DFT results

We ran vdW-DF3-opt2 on monoclinic PdSO3 (space group P21/m) and found that its volume is 14.3 Å³ per atom.
When monoclinic AuCa2Si2 (space group C2/m) is calculated with r²SCAN, the bulk modulus is 45 GPa.
We ran HSE06 on cubic RuLaNaH6 (space group F-43m) and found that its computed band gap is 3.66 eV.
When monoclinic LiPH2Se2 (space group C2/m) is calculated with HSE06, the computed least direct gap is 2.62 eV.
We ran r²SCAN on rhombohedral GaMn (space group R-3m) and found that its density is 7.10 g/cm³, its energy above competing phases is 67 meV/atom, its cohesive energy is 3.20 eV/atom and its states at Fermi level is 0.54 per eV per atom.
When orthorhombic SrP2 (space group Pna21) is calculated with HSE06, the computed band gap is 1.81 eV. Experimentally, SrP2 (P21/c) has a band gap of 1.3 eV (UV-vis spectroscopy).
We ran r²SCAN on Rh (space group Fm-3m) and found that its bulk modulus is 283 GPa. As measured, it has a bulk modulus of 276 GPa (fcc, 298 K, annealed).
We ran r²SCAN on Sc3Co2 (space group R-3) and found that its volume is 17.8 Å³ per atom.